First-principles data

[DFT-PBEsol] Hf2Zr4CN5 (P3m1): lattice parameter a = 3.222 Å, lattice parameter c = 15.77 Å
[DFT-PBEsol] MoNi intermetallic (P4/mmm), (110) surface, 7.4 Å slab: average DOS within approximately ±0.2 eV of the Fermi level = 1.062 states/eV per atom
[DFT-PBE] PdNiSi2 (P21/m), (010) surface, 3.4 Å film: average DOS within approximately ±0.2 eV of the Fermi level = 0.528 states/eV per atom
[PET-MAD-S 1.6 (machine-learned potential)] Sn4Se5S3 (P1): alloy formation enthalpy from the I-42d parent compounds SnS2 and SnSe2 = 1.882 meV atom⁻¹
[DFT-PBEsol] Ag3In4 (Amm2), Cd substituting for In (11-fold site), 12.5% Cd: lattice parameter a = 3.475 Å, lattice parameter b = 4.533 Å, lattice parameter c = 18.57 Å, mean dopant–neighbour distance over the 11 closest atoms = 3.043 Å, change in average atomic volume = -0.730 %
[PBE+D3] Al5InGa2P6As2 (P1) (remark: doubtful: it includes the strain energy of another functional's geometry): formation enthalpy = -0.49 eV atom⁻¹
[WC] HfZrW3Ti3Si8 (Pmm2): average DOS within approximately ±0.4 eV of the Fermi level = 0.548 states/eV per atom
[DFT-HSE06] Cs3CuO (P63/mmc): calculated largest spacing between adjacent energy levels near the Fermi level = 2.380 eV, calculated HOMO-LUMO energy gap ΔE_HL = 2.380 eV
[DFT-PBE] CsLiH4SO5 (Cm), neutral vacant O site (site 1 of 4), simulation box of 24 atoms: calculated largest spacing between adjacent energy levels near the Fermi level = 4.396 eV, calculated HOMO-LUMO energy gap ΔE_HL = 4.396 eV
[DFT-PBE] Al3Sb2As (I-4m2): lattice parameter a = 4.290 Å, lattice parameter c = 18.19 Å, crystallographic density D_x = 3.962 g/cm^3, mean nearest-neighbour distance = 2.607 Å, average distance from As to its 4 nearest neighbors = 2.542 Å
[DFT-r2SCAN] rock-salt zinc oxide (Fm-3m): longitudinal sound speed in the polycrystalline material = 6.486 km s⁻¹, polycrystalline shear wave velocity = 3.276 km s⁻¹, elastic Debye temperature θ_D = 512.4 K [observed: ZnO (P63mc): transverse speed of sound = 2945 m/s (single crystal, thickness shear mode), Debye temperature = 440 K (calorimetric, adiabatic calorimetry below 20 K); ZnO (hexagonal, point group 6mm, P63mc): longitudinal speed of sound = 6400 m/s (single crystal, extensional mode)]
[HSE06@PBE] SnS2 (Fd-3m): calculated E_g (direct) = 2.095 eV [observed: SnS2 (P-3m1): smallest direct gap = 2.88 eV (optical measurement)]
[LAK] Li3GdAg4 intermetallic (Im-3m) (remark: doubtful): average DOS within approximately ±0.4 eV of the Fermi level = 0.483 states/eV per atom
[DFT-r2SCAN] CdHgTe2 (cadmium mercury telluride) (P-4m2), Ga substitutional on Cd, 1/8 substitution (remark: doubtful): substitution energy = 1.01 eV
[MACE-MPA-0 (machine-learned potential)] (11-20) Ga2Al3AsSb4 surface (R3m), 6.4 Å slab: γ_surf = 0.47 J/m²
[DFT-PBEsol] WMo3S3Se5 (P3m1), Sb substitutional on S (site 2 of 3), 1/9 substitution (remark: doubtful): total spin moment m_s of the cell = 0.006 Bohr magnetons, largest on-site spin moment = 0.002 Bohr magnetons
[DFT-PBEsol] CoFe intermetallic (Cmmm): average DOS within approximately ±0.2 eV of the Fermi level = 0.907 states/eV per atom, ⟨v_F⟩ = 3.456 10⁵ m/s, spin polarization near the Fermi level = -64.21 %, largest on-site spin moment = 2.520 Bohr magnetons [observed: CoFe (Pm-3m): ordered moment = 2.9 μB (for Fe, ordered alloy, neutron diffraction and magnetometer)]
[DFT-PBEsol] InScO3 (indium scandium oxide) (R32), neutral vacant In site, simulation box of 40 atoms: mean outward displacement of first-shell atoms from the defect site = 0.207 Å, maximum displacement of a host atom from its unrelaxed position = 0.268 Å
[DFT-r2SCAN] InGa3As4 (indium gallium arsenide) (Amm2), Zn substitutional on In, 1/4 substitution: lattice parameter a = 4.041 Å, lattice parameter b = 8.136 Å, lattice parameter c = 11.55 Å, mean dopant–neighbour distance over the 4 closest atoms = 2.425 Å, change in average atomic volume = -1.783 %
[DFT (LDA)] vanadium nitride (VN) (P6_3/mmc), neutral vacant vanadium site (site 2 of 2), simulation box of 32 atoms: average DOS within approximately ±0.4 eV of the Fermi level = 0.514 states/eV per atom
[PET-OMAD-S (machine-learned potential)] SnPb3 intermetallic (P3m1): atomic volume = 39.7 Å3/atom
[DFT (LDA)] CoNiSi4 (cobalt nickel silicide) (P4/mmm), (101) surface, 9.2 Å slab: workfunction = 5.14 eV
[DFT-r2SCAN] CaPd2As2 (calcium palladium arsenide) (I4/mmm), neutral As-on-Ca antisite defect, simulation box of 25 atoms: mean outward displacement of first-shell atoms from the defect site = -0.012 Å, maximum displacement of a host atom from its unrelaxed position = 0.180 Å
[CHGNet 0.3.0 (machine-learned potential)] chalcopyrite silver gallium selenide (I-42d): atomic volume = 25.8 Å3/atom [observed: volume = 24.26 Å³/atom (diffraction)]
[SevenNet-l3i5 (machine-learned potential)] LiLa2TaO6 (lithium lanthanum tantalum oxide) (P2_1/c): lowest optical phonon frequency at Γ (imaginary shown as negative) = 57.91 cm^-1
[DFT-PBEsol] RuRh2CoAl4 intermetallic (P4mm): C33 = 361.1 GPa, C44 = 126.7 GPa, Poisson's ratio from the Hill-averaged bulk and shear moduli = 0.257, longitudinal sound speed in the polycrystalline material = 6.922 km s⁻¹, polycrystalline shear wave velocity = 3.958 km s⁻¹, elastic Debye temperature θ_D = 561.2 K
[PET-OMat-S (machine-learned potential)] blue gold (AuIn2), (111) surface, 7.5 Å slab: γ_surf = 0.43 J/m²
[revTPSS] AlInB6N4P4 (Pm) (remark: doubtful: it includes the strain energy of another functional's geometry): formation enthalpy = -0.06 eV atom⁻¹
[HSE06@PBE] (001) GeSiO4 surface (P2_1/c), 9.4 Å slab: calculated E_g (direct) = 4.442 eV
[DFT (LDA)] galena (lead sulfide), (001) surface, 14.6 Å slab: mean nearest-neighbour distance = 2.803 Å, z_max − z_min of the slab's atomic positions = 11.52 Å, smallest interatomic separation = 2.769 Å
[DFT-PBEsol] (010) orthorhombic nickel germanide surface, 5.1 Å slab: mean nearest-neighbour distance = 2.305 Å, z_max − z_min of the slab's atomic positions = 3.313 Å, smallest interatomic separation = 2.301 Å
[MACE-MPA-0 (machine-learned potential)] FeCoO2 (P4/mmm) (remark: not the ground state; without LO-TO splitting): highest Γ-point phonon frequency = 392 cm^-1